Simulation summary

* AlN (aluminum nitride), Cl_{N} center, 1 out of 36: DFT-LDA computed maximum bandgap in the neighbourhood of the Fermi energy 3.903 eV, computed energy gap between occupied and unoccupied states 0.000 eV; vs lab value: undoped AlN (2H, P63mc): band gap 6.2 eV (300 K)
* α-copper gallium oxide, Ag_{Cu} center, with 25% silver: DFT (PBEsol) computed maximum bandgap in the neighbourhood of the Fermi energy 0.785 eV, computed energy gap between occupied and unoccupied states 0.785 eV; vs lab value: undoped CuGaO2 (R-3m): band gap 2.55 eV (powder, optical absorption)
* IrRh2Al3 (space group P4/mmm), (101) surface, 11.3 Å film: DFT (PBEsol) work function 4.07 eV
* NaSrLaBr6 (space group P3), neutral H interstitial, 27-atom cell: HSE06 hybrid DFT maximum displacement of a host atom from its unrelaxed position 0.099 Å
* Y4Pd3Cu (space group Pmm2), Sr substituting for Y (next to 7 Pd), 1 in 16: PET-OMat-S (machine-learned potential) substitution energy 0.87 eV
* Cd2SnPbP4 (space group I-4, tetragonal): DFT (PBEsol) volume per atom 25.8 A^3/atom
* β-TaNO (space group P21/c, monoclinic), Mg_{Ta} center, 1 out of 8: HSE06 hybrid DFT (remark: doubtful: the cells may be in different spin or electronic states, so their differences needn't come from the stated change) computed maximum bandgap in the neighbourhood of the Fermi energy 1.464 eV, computed energy gap between occupied and unoccupied states 1.464 eV; vs lab value: undoped TaNO (P21/c): band gap 2.5 eV (approximate value)
* Lu4Sc2IrO12 (space group P1, triclinic): r2SCAN meta-GGA volume per atom 12.3 A^3/atom